HSE06 predicts that BrClH2K4 [P2/m] has a calculated minimum direct band gap of 4.715 eV.

HSE06 predicts that Zn7S3SeTe3 [R3m] has a calculated minimum direct band gap of 1.231 eV and an orientationally averaged effective hole mass (harmonic average) of 0.321 m_e.

GFN1-xTB (tight binding) predicts that W3MoS5Se3 [P3m1] (+0.8% uniaxial strain along [11-20]) (remark: doubtful: it relaxed to a cell whose proportions differ from the given one's by over 8%) has a calculated minimum direct band gap of 0.982 eV.

HSE06+D3 predicts that H4NNaS4W [I-4] has a calculated minimum direct band gap of 2.737 eV.

PBEsol gives rock-salt NaBr [Fm-3m] (+1% uniaxial strain along [110]) a calculated minimum direct band gap of 4.035 eV. When unstrained NaBr (rock-salt, Fm-3m) is measured, the band gap is 7.5 eV (approximate).

B3LYP gives Pb4Se5Sr [Immm] (cell parameters taken from SrSn4Se5) a calculated minimum direct band gap of 1.726 eV.

r2SCAN0 gives AlIn2N3 [P-3m1] a calculated minimum direct band gap of 3.358 eV.

HSE06 gives antifluorite distrontium silicide a calculated minimum direct band gap of 0.785 eV.

DD-RSH-CAM predicts that Be2PN3 [Cmc21] has a calculated minimum direct band gap of 7.534 eV.

WC predicts that Ba4Se3Te [I4/mmm] (uniaxially strained by +1% along [110]) has a calculated minimum direct band gap of 1.617 eV.

DD-RSH-CAM predicts that CsIrTe2 [R-3m] has a calculated minimum direct band gap of 1.591 eV.

HISS+SOC gives Al3As8B2Ga3 [R3m] (cell parameters taken from Ga3Al3B2P8) a calculated minimum direct band gap of 1.171 eV.

PBE0 gives CdS2Zn [P-4m2] (pressure: 0.5 GPa) a calculated minimum direct band gap of 3.147 eV.

DSH gives Al3N4Sc [P3m1] a calculated minimum direct band gap of 5.028 eV.

HSE06 gives AsNO [I212121] (cell parameters taken from PNO) a calculated minimum direct band gap of 5.011 eV.

LDA+SOC predicts that HgTe4Zn3 [Amm2] has a calculated minimum direct band gap of 0.293 eV.

HSE06 gives S2Se2TiZn2 [Fmm2] a calculated minimum direct band gap of 2.388 eV and an orientationally averaged effective hole mass (harmonic average) of 0.691 m_e.

TASK predicts that BiCaO6P [P312] has a calculated minimum direct band gap of 2.637 eV.

HISS predicts that germanium dioxide [I41/amd] has a calculated minimum direct band gap of 6.831 eV. Experimentally, GeO2 (rutile, P42/mnm) has a band gap of 4.68 eV (10 K, optical absorption).

GW (G₀W₀@PBE) predicts that AlGaN2 [P3m1] has a calculated minimum direct band gap of 4.285 eV.

HISS predicts that Mg3Te2S [Cc] (at 1.5 GPa) has a calculated minimum direct band gap of 3.685 eV.

HSE12 gives silicon carbide [P-6m2] (uniaxially strained by -3% along [0001]) a calculated minimum direct band gap of 2.993 eV. Measurements on unstrained SiC (cubic, F-43m) find a smallest direct gap of 6.0 eV (300 K).

HISS gives AgAlSnS4 [I-4] a calculated minimum direct band gap of 3.588 eV.

TPSS gives LuNbO4 [Pban] a calculated minimum direct band gap of 3.735 eV.